* TiCr2AlC2 [P63/mmc], +2% uniaxial strain along [0001]: PBEsol a 2.863 Å, unit-cell parameter c 18.03 Å, ρ_calc 5.265 g cm⁻³, mean distance to the closest neighbouring atom 2.104 Å, minimum first-shell coordination distance d_min of C 1.949 Å, maximum distance from C to its first-shell neighbors 2.129 Å [expt.: unstrained TiCr2AlC2 (P63/mmc): density 5.04 g/cm³ (ceramic); unstrained TiCr2AlC2 (P63/mmc): a = 2.926, c = 17.867 Å (295 K, powder X-ray diffraction)]
* Fe [Fm-3m]: r2SCAN (remark: doubtful) mean atomic volume 12.1 Å3/atom [expt.: volume 11.58 Å³/atom (diffraction)]
* RuInO4 [P21/c]: MACE-MPA-0 (machine-learned potential) mean atomic volume 12.1 Å3/atom
* W4Ru2CoCu [Amm2], -1% uniaxial strain along [001]: r2SCAN a 2.757 Å, unit-cell parameter b 5.413 Å, unit-cell parameter c 15.09 Å, ρ_calc 15.64 g cm⁻³, mean distance to the closest neighbouring atom 2.674 Å, minimum first-shell coordination distance d_min of Ru 2.674 Å
* Mn4ZrFe5 [P4/mmm], at 6 GPa: PET-OMat-S (machine-learned potential) B_0 209 GPa
* CdSnMg2Te4 [I-4]: PBE0 calculated minimum direct energy gap 2.670 eV, median optical transition energy 5.056 eV
* NbNiSi3 [Cmmm], -0.8% uniaxial strain along [001]: r2SCAN a 3.833 Å, unit-cell parameter b 20.25 Å, unit-cell parameter c 3.654 Å, ρ_calc 5.524 g cm⁻³, mean distance to the closest neighbouring atom 2.275 Å, minimum first-shell coordination distance d_min of Nb 2.706 Å
* HfPtNi4 [F-43m], +1.12% shear strain between [001] and [110]: r2SCAN calculated band gap 0.00 eV
* BaRuPF [P4/nmm]: r2SCAN mean atomic volume 19.5 Å3/atom
* NbCr5 [Cmmm]: HISS DOS near E_F (about ±0.2 eV) 0.409 states/eV per atom
* CaSc2O4 [Pnma], +3.6% shear strain between [100] and [010]: HSE06 calculated minimum direct energy gap 5.218 eV
* C4S6 [P21/c], -3% biaxial strain in the (010) plane, other dimensions held: rVV10 hole conductivity effective mass (directional harmonic mean) 1.573 m₀, strain energy E_s 4.067 meV/atom, avg. in-plane stress (+ = tension) -1.264 GPa
* CdSiS [P3m1]: HSE06 calculated minimum direct energy gap 0.916 eV
* Ni5SnS2 [I4/mmm]: N12 (remark: doubtful: it includes the strain energy of another functional's geometry) enthalpy of formation -0.40 eV per atom
* Sc2PtGa [P4/mmm]: PBEsol wavenumber of the lowest-lying optical phonon at the Brillouin zone centre (negative if imaginary) 92.26 cm⁻¹
* Mg2CdTe3 [I4/mmm]: r2SCAN+SOC DOS near E_F (about ±0.2 eV) 0.155 states/eV per atom
* 3R-NbS2, +1% uniaxial strain along [11-20]: r2SCAN+D3(BJ) a 3.328 Å, unit-cell parameter c 18.13 Å, ρ_calc 4.468 g cm⁻³, mean distance to the closest neighbouring atom 2.468 Å, minimum first-shell coordination distance d_min of S 2.467 Å, maximum distance from S to its first-shell neighbors 2.478 Å [expt.: unstrained NbS2 (3R, R3m): a = 3.33, c = 17.81 Å; unstrained NbS2 (rhombohedral, R3m): density 4.4 g/cm³ (298 K)]
* Ag5F4Br [I4/m]: LDA DOS near E_F (about ±0.2 eV) 0.227 states/eV per atom
* Pb2SSe [R-3m]: revTPSS (remark: doubtful: it includes the strain energy of another functional's geometry) energy per atom referenced to the Pmn21 structure -8.28 meV/atom
* Ca2CoNi3 [C2/m]: HSE06 (remark: doubtful: the cell isn't fully relaxed) enthalpy of formation -0.10 eV per atom
* FeNi2 [P-3m1]: MACE-MPA-0 (machine-learned potential) C44 76.31 GPa, ν_VRH 0.299, longitudinal sound speed in the polycrystalline material 5.891 km s⁻¹, transverse sound velocity v_t of the polycrystalline aggregate 3.153 km s⁻¹, θ_D from elastic constants 467.4 K
* Nb3TeI7 [P3m1], -1.6% uniaxial strain along [11-20]: r2SCAN+D3(BJ) a 7.659 Å, unit-cell parameter c 6.968 Å, ρ_calc 6.136 g cm⁻³, mean distance to the closest neighbouring atom 2.800 Å, minimum first-shell coordination distance d_min of Nb 2.705 Å, maximum distance from Nb to its first-shell neighbors 3.060 Å
* Ga4Al3N7 [R3m]: HSEsol calculated band gap 2.99 eV
* SrPtNi4 [P-6m2]: PBEsol net spin moment 0.24 μB per atom